DFT results

* Mg2FeF6 (space group P4_2/mnm): r²SCAN+U, at 300 K with vibrations mean atomic volume at T = 300 K including lattice vibrations from r2SCAN with a Hubbard U correction 11.47 Å³/atom
* Ca2MnF6 (space group P-3m1): r²SCAN+U, at 300 K with vibrations mean atomic volume at T = 300 K including lattice vibrations from r2SCAN with a Hubbard U correction 13.10 Å³/atom
* spinel manganous ferrite (space group Fd-3m): r²SCAN+U+rVV10, at 300 K with vibrations mean atomic volume at T = 300 K including lattice vibrations from r2SCAN with a Hubbard U correction 11.11 Å³/atom; vs expt.: volume 10.96 Å³/atom (diffraction)
* BaLa8CoSi6O26 (space group P3): r²SCAN+U, at 300 K with vibrations mean atomic volume at T = 300 K including lattice vibrations from r2SCAN with a Hubbard U correction 13.98 Å³/atom
* MnZrO3 (space group R3c): r²SCAN+U, at 300 K with vibrations mean atomic volume at T = 300 K including lattice vibrations from r2SCAN with a Hubbard U correction 12.34 Å³/atom